First-principles data

La3YAl4O12 (space group Im-3m) by PBEsol (remark: without LO-TO splitting) → maximum zone-center phonon frequency (no LO-TO splitting) 763 cm^-1
rock-salt CdTe (space group Fm-3m), -1.5% biaxial strain in the (001) plane by rSCAN → density of states within about 0.2 eV of the Fermi energy 0.337 states/eV per atom, mean Fermi speed 5.204 10⁵ m/s, energy relative to the unstrained structure 4.019 meV per atom, average in-plane normal stress (+ tensile, − compressive) -1.584 GPa
orthorhombic CrMoNi₆ (space group Pmm2) by PET-OMat-S (machine-learned potential) → formation energy per atom -0.05 eV/atom
BaHg2Si2Se7 (space group Pc), +1% biaxial strain in the (001) plane by PBEsol → length of lattice vector a 7.177 Å, unit-cell edge length b 7.639 Å, c 14.37 Å, crystallographic density Dx 5.457 g/cm³, average nearest-neighbor distance ⟨dNN⟩ 2.423 Å, shortest Hg nearest-neighbour distance 2.509 Å
Cs2CuCrF6 (space group I4/mmm) by PBE+U → total magnetic moment per atom 0.00 μB/atom
orthorhombic MnCoPt₂Ni₄ (space group Pmm2) by PBE → total magnetic moment per atom 1.12 μB/atom
trigonal W₂Mo (space group P-3m1), +1.5% biaxial strain in the (0001) plane, other dimensions held by PBE → density of states within about 0.2 eV of the Fermi energy 0.506 states/eV per atom, mean Fermi speed 7.612 10⁵ m/s
tetragonal BaSnHf₂O₆ (space group P4/mmm) by PBEsol → conduction-band effective mass 0.63 m_e
rhombohedral Ga₂TeSe (space group R3m) by PBE+D3(BJ) → average nearest-neighbor distance ⟨dNN⟩ 2.518 Å, length of lattice vector a 3.941 Å, c 24.33 Å, avg. NN distance at the Ga site (4 neighbors) 2.552 Å
Rb2FeAs2O7 (space group Cc) by r2SCAN → total magnetic moment per atom 0.00 μB/atom
tetragonal Na₂Ag₂SeTe (space group P4mm) by PBEsol → G_Hill 15.07 GPa, polycrystalline Young's modulus (Hill) 39.79 GPa, C11 67.38 GPa, C12 14.60 GPa, C13 27.69 GPa, C33 57.77 GPa
rock-salt NbC (space group Fm-3m) by SevenNet-0 (machine-learned potential) → volume 11.4 Å³ per atom [experiment: volume = 11.16 Å³/atom (diffraction)]
monoclinic Nb₂As₃ (space group C2/m), on the lattice of W2As3 by PBEsol → average nearest-neighbor distance ⟨dNN⟩ 2.525 Å, average distance from the Nb site to its first coordination shell 2.756 Å
monoclinic Ga₇AlSb₃As₅ (space group Cm) by r2SCAN (remark: doubtful: it includes the strain energy of another functional's geometry) → formation energy per atom -0.36 eV/atom
NbCr2TiP4 (space group Pm), at 6 GPa by PBE → volume 14.3 Å³ per atom
monoclinic La₃V₅SnO₁₄ (space group C2) by r2SCAN → total magnetic moment per atom 0.09 μB/atom
rhombohedral ZnCdGeSiO₆ (space group R3), +3% uniaxial strain along [0001], other dimensions held by HSE06@PBE → computed smallest direct gap 4.189 eV
orthorhombic SnSi₃O₈ (space group Pmmm), -2% biaxial strain in the (001) plane by PBEsol+D3 → computed smallest direct gap 3.390 eV
orthorhombic Fe₂Co₂PtNi₃ (space group Pmm2), -1.6% uniaxial strain along [100] by PBE → computed E_gap 0.00 eV
Ti4S7Se (space group R3m) by B3LYP (remark: doubtful: the step to a band edge, which was taken from another method's bands, may not hold here) → computed smallest direct gap 0.736 eV
Sn2Ge3SiN8 (space group Pm), +2% biaxial strain in the (001) plane by PET-MAD-S 1.6 (machine-learned potential) → volume 13.6 Å³ per atom
MnI2, sheet, +1% uniaxial strain along a shortest lattice vector by PBEsol → in-plane lateral strain -0.293 %
orthorhombic RhCu (space group Pmma) by PBE → volume 13.3 Å³ per atom
baddeleyite titania, -1% biaxial strain in the (010) plane by PET-OMat-S (machine-learned potential) → energy relative to the unstrained structure 1.513 meV per atom, average in-plane normal stress (+ tensile, − compressive) -2.525 GPa